epsilon-InSe, two-dimensional structure, 1-layer-thick film by HSE06@PBE -> electron affinity 4.12 eV [experimental value: InSe (layered, R3m): electron affinity = 4.45 eV (few layers)]
orthorhombic Fe₂Co [Fmmm, orthorhombic], (100) face, film 4.2 angstroms in thickness by PBEsol -> total magnetic moment per atom 2.45 Bohr magnetons per atom
chalcopyrite CdGeAs2 [I-42d] by PET-MAD-S 1.6+D3(BJ) (machine-learned potential) -> compression modulus 64 GPa [experimental value: bulk modulus = 69.7 GPa]
L10 PdAu, (110) face, film 8.0 angstroms in thickness by LDA -> surface formation energy 1.98 J/m^2
cubic SnS₂ [Fd3̄m, cubic] by PET-OMat-S+D3(BJ) (machine-learned potential) -> V/N 23.0 A^3/atom
orthorhombic Cs₂Pb₂Cl₃IBr₂ [Pmm2, orthorhombic] by PBEsol -> electron band mass 0.26 m₀
RhGe, (100)-oriented slab, t ≈ 9 Å, outermost Ge atoms replaced with As by PBEsol -> DOS near EF (about ±0.2 eV) 0.620 states/eV per atom
orthorhombic Rb₂Bi₃ [Fmmm, orthorhombic], V_Rb⁰ center (8-fold site), cell size N_atoms = 30 by LDA -> DOS near EF (about ±0.4 eV) 0.452 states/eV per atom
trigonal SiSn [P3m1, trigonal], P_Sn center (next to 4 Sn), 1 out of 12 by PBEsol -> DOS near EF (about ±0.4 eV) 0.205 states/eV per atom
tetragonal EuPd₂Si₂ [I4/mmm, tetragonal] by PBE -> highest spin magnetic moment among all atomic sites 6.578 μB
rhombohedral YTaC₂ [R3̄m, rhombohedral] by r2SCAN -> DOS near EF (about ±0.4 eV) 0.162 states/eV per atom
willemite-II Si₃N₄ [I4̄3d, cubic], O_N center, 1 out of 16 by PBE (remark: doubtful) -> substitution energy E_sub 0.75 eV